Simulation summary

Au4Cd9 in I4/mmm by DFT (r2SCAN) -> net spin moment 0.0 μ_B/atom
hexagonal Hf3InN2 in P6_3/mmc, no. 194 by DFT (r2SCAN) -> formation enthalpy -1.4 eV atom⁻¹
(109)-oriented tetragonal Ta5W4 surface in I4/mmm, no. 139 by DFT (r2SCAN) -> electron work function 4.9 eV
(102)-oriented tetragonal AgTe2Y surface in P-42_1m, no. 113 by r²SCAN+rVV10 -> E_surf 0.6 J m-2
cubic ordered In0.75Al0.25Sb in P-43m, no. 215 by r²SCAN+rVV10 -> theoretical energy gap 0.6 eV
chalcopyrite AlCuTe2 by HSE06+D3 -> theoretical direct gap Eg^dir 2.26 eV, crystal density 5.46 g/cm3, decomposition energy (negative if stable) -46 meV atom⁻¹; vs experiment: band gap = 2.06 eV, density = 5.47 g/cm³ (chalcopyrite, 298 K)
orthorhombic As2Sc3Se in Immm, no. 71 by DFT (r2SCAN) -> phonon contribution to the resistivity at T = 300 K along the best-conducting axis 16.40 micro-ohm cm
hexagonal AlMnS7Sm3 in P6_3, no. 173 by Boltzmann equation in r²SCAN -> relative coherence contribution to the lattice thermal conductivity at 300 K (BTE, r2SCAN) 12.35 %, mean relative phonon linewidth at 300 K (r2SCAN) 2.4 %
tetragonal Fe8MnO16Zn3 in P-4m2, no. 115 by r²SCAN+U -> average volume per atom 11 Å³/atom
orthorhombic Pd2Te in Pnma, no. 62 by DFT (r2SCAN) -> crystal density 9.90 g/cm3, decomposition energy (negative if stable) 30 meV atom⁻¹, crystal binding energy relative to isolated atoms 3.80 eV atom⁻¹, electronic DOS g(EF) 0.49 per eV per atom
rhombohedral DyO6RhSr3 in R-3c, no. 167 by r²SCAN+rVV10 (remark: 4f levels left out) -> theoretical energy gap 2.6 eV
wurtzite GaP in P63mc by DFT (r2SCAN) -> r2SCAN phonon thermal conductivity in the a direction at 300 K from Boltzmann transport theory 111.19 W m⁻¹ K⁻¹, component of the lattice thermal conductivity tensor along b at 300 K (DFT-r2SCAN, BTE) 111.19 W m⁻¹ K⁻¹, lattice thermal conductivity along [001] at 300 K obtained by solving the BTE with r2SCAN force constants 103.86 W m⁻¹ K⁻¹, MFP below which phonons contribute 50% of κ_lat at 300 K (r²SCAN, BTE) 1081.2 nm, isotopically pure average lattice thermal conductivity at 300 K (r2SCAN, BTE) 119.81 W m⁻¹ K⁻¹, four-phonon contribution to the total scattering rate of heat-carrying phonons at 300 K (BTE, r2SCAN) 19.0 %; vs experiment: GaP (F-43m): thermal conductivity = 100 W/(m K) (300 K), thermal conductivity = 77 W/(m K) (300 K, handbook value)
calcite-type BGaO3 by r²SCAN's bands fitted to HSE06's (with spin-orbit coupling) -> input bandgap (HSE06+SOC) 6.25 eV
tetragonal Ge2HgMgP4 in I-4, no. 82 by r²SCANh -> net spin moment 0.0 μ_B/atom
Ti4Co3 in R-3 by DFT (r2SCAN) -> theoretical energy gap 0.0 eV
Mg2SnSe4 in Pnma by DFT (r2SCAN) -> formation enthalpy -1.0 eV atom⁻¹
monoclinic AsIn3Se3 in Cm, no. 8 by strained cells' stresses (r²SCAN+rVV10) -> P-wave modulus (AMSET input) 56 GPa
monoclinic Ga2InSb3 in Cc, no. 9 by r²SCAN+rVV10 -> r2SCAN phonon thermal conductivity in the a direction at 300 K from Boltzmann transport theory 14.00 W m⁻¹ K⁻¹, component of the lattice thermal conductivity tensor along b at 300 K (DFT-r2SCAN, BTE) 12.90 W m⁻¹ K⁻¹, lattice thermal conductivity along [001] at 300 K obtained by solving the BTE with r2SCAN force constants 13.53 W m⁻¹ K⁻¹, MFP below which phonons contribute 50% of κ_lat at 300 K (r²SCAN, BTE) 337.2 nm, isotopically pure average lattice thermal conductivity at 300 K (r2SCAN, BTE) 13.55 W m⁻¹ K⁻¹, four-phonon contribution to the total scattering rate of heat-carrying phonons at 300 K (BTE, r2SCAN) 14.8 %
Y2Ir5P2 in P4/mmm by Eliashberg theory (on r²SCAN's linear response, with PBEsol's spin-orbit correction) -> Sommerfeld coefficient γ (r2SCAN, SOC-corrected where applicable) 7.40 mJ/(mol K²), anisotropic Eliashberg Tc with the r2SCAN functional (incl. SOC correction, if any) 0.0 K, electron-phonon coupling strength 0.19, superconducting transition temperature from isotropic Eliashberg theory 0.0 K, λ⟨ω²⟩ (r2SCAN, with any SOC correction) 116 meV², ω_log (r2SCAN, with any SOC correction) 18.4 meV
monoclinic CGa3N3Si in Pm, no. 6 by the Bethe-Salpeter equation for an X-ray absorption spectrum (on r²SCAN's bands) -> BSE absorption cross-section at the first C K-edge peak 2.50 Mb
rhombohedral CeO8Th3 in R-3m, no. 166 by r²SCAN+rVV10 -> formation enthalpy -4.1 eV atom⁻¹
rhombohedral AsIn3S3 in R3m, no. 160, temperature: 300 by DFT (r2SCAN) -> r2SCAN-BTE phonon thermal conductivity at 300 K, maximised over all directions 8.94 W m⁻¹ K⁻¹, isotopically pure average lattice thermal conductivity at 300 K (r2SCAN, BTE) 8.27 W m⁻¹ K⁻¹, four-phonon contribution to the total scattering rate of heat-carrying phonons at 300 K (BTE, r2SCAN) 10.4 %, MFP below which phonons contribute 50% of κ_lat at 300 K (r²SCAN, BTE) 100.0 nm, r2SCAN phonon thermal conductivity in the a direction at 300 K from Boltzmann transport theory 7.91 W m⁻¹ K⁻¹, component of the lattice thermal conductivity tensor along b at 300 K (DFT-r2SCAN, BTE) 7.91 W m⁻¹ K⁻¹
(001)-oriented orthorhombic PScV surface in Pnma, no. 62 by DFT (r2SCAN) -> E_surf 2.0 J m-2
orthorhombic AsGaMg2N4 in Pmn2_1, no. 31 by DFT (r2SCAN) -> r2SCAN phonon thermal conductivity in the a direction at 300 K from Boltzmann transport theory 66.56 W m⁻¹ K⁻¹, component of the lattice thermal conductivity tensor along b at 300 K (DFT-r2SCAN, BTE) 45.75 W m⁻¹ K⁻¹, lattice thermal conductivity along [001] at 300 K obtained by solving the BTE with r2SCAN force constants 66.19 W m⁻¹ K⁻¹, MFP below which phonons contribute 50% of κ_lat at 300 K (r²SCAN, BTE) 286.9 nm, isotopically pure average lattice thermal conductivity at 300 K (r2SCAN, BTE) 61.52 W m⁻¹ K⁻¹, four-phonon contribution to the total scattering rate of heat-carrying phonons at 300 K (BTE, r2SCAN) 2.1 %